formula & symmetry & theory & theoretical band gap [eV] & measured \\
\hline
Ra$_2$SrWO$_6$ & C2/m, #12 & r²SCAN & 3.3 & - \\
MnVO(PO$_4$) & C2/c, #15 & r2SCAN+U & 0.8 & - \\
Tl2SrTa2O7 & C2/m & r2SCAN+rVV10 & 2.0 & - \\
Sr5Ni2O4Cl6 & I4/mmm & r²SCAN & 1.4 & - \\
Na2LiScO2(N3)2 & C2/m & r2SCANh & 4.5 & - \\
U$_2$As$_3$ & Pnma, #62 & PBE & 0.0 & - \\
N$_2$S$_3$O$_2$ & P2$_1$, #4 & r2SCAN+D4 & 2.3 & - \\
Sn5S2I6 & C2/m & HSEsol & 1.8 & - \\
thallium silver copper telluride Tl2AgCuTe2 & Pmc21, #26 & HSE06 & 0.8 & - \\
BaAgH$_3$ & Pm$\bar{3}$m, #221 & HSE06 & 0.0 & - \\
K3TiCl2F4 & I-4m2 & r2SCAN+U & 2.0 & - \\
Sr2CaI6 & P42/mnm & HSE06 & 4.7 & - \\
InSe (indium monoselenide) & Iba2, #45 & HSE06 & 1.3 & InSe (hexagonal): band gap = 1.32 eV (30 K) \\
CsNbCl$_6$ (cesium hexachloroniobate(V)) & P6$_3$mc, #186 & HSE06 & 3.4 & - \\
anti-Ruddlesden–Popper Ba4As2O & I4/mmm & PBE & 0.7 & - \\
InVI$_3$ & R$\bar{3}$, #148 & r2SCAN+rVV10 & 1.5 & - \\
BaAlH3 & Cmcm & HSE06 & 1.3 & - \\
CsZnH$_3$ & P6$_3$/mmc, #194 & HSE06 & 2.8 & - \\
CaBi$_2$Te$_2$S$_2$ & R$\bar{3}$m, #166 & HSE06 with spin-orbit coupling & 0.3 & - \\
NaSr$_2$ScSe$_4$ & Cmmm, #65 & HSE06 & 2.6 & - \\
SrBeF$_4$ (strontium fluoroberyllate) & I4$_1$/a, #88 & HSE06 & 10.0 & - \\
Ca$_2$RhO$_4$ & Pbam, #55 & r²SCAN & 0.0 & - \\
KAg2VS4 & Ama2 & r2SCAN+rVV10 & 1.1 & - \\
MgAgAs-type LuAuSn & - & HSE06 & 0.1 & - \\
Rb2CuTaS4 & F222 & r2SCAN+rVV10 & 2.4 & - \\
Ca3AsN & Pm-3m & PBEsol & 0.6 & - \\
Be$_3$RhN$_3$ & P6$_3$/mmc, #194 & r²SCAN & 1.2 & - \\
HgO & Pnma & PBE & 1.4 & band gap = 1.9 eV (powder) \\
Cs$_2$PbSn & C2/c, #15 & HSE06 & 1.4 & - \\
MnAs2Se2S2 & C2/c & r2SCAN+rVV10 & 1.1 & - \\
CsBeSF & P$\bar{6}$m2, #187 & HSE06 & 4.0 & - \\
Tl$_3$SbS$_3$ & R3m, #160 & HSE06 & 2.0 & band gap = 1.8 eV \\